Computed values

compound  space group  system  measured  method  calculated VBM–CBM gap [eV]
rhombohedral bismuth telluride (Bi$_{2}$Te$_{3}$)  R$\bar{3}$m  2D sheet, 2 ML  Bi2Te3 (R-3m): band gap 0.1 eV (film, 2 layers, Scanning tunnelling spectroscopy)  HSE06+D3(BJ)  0.88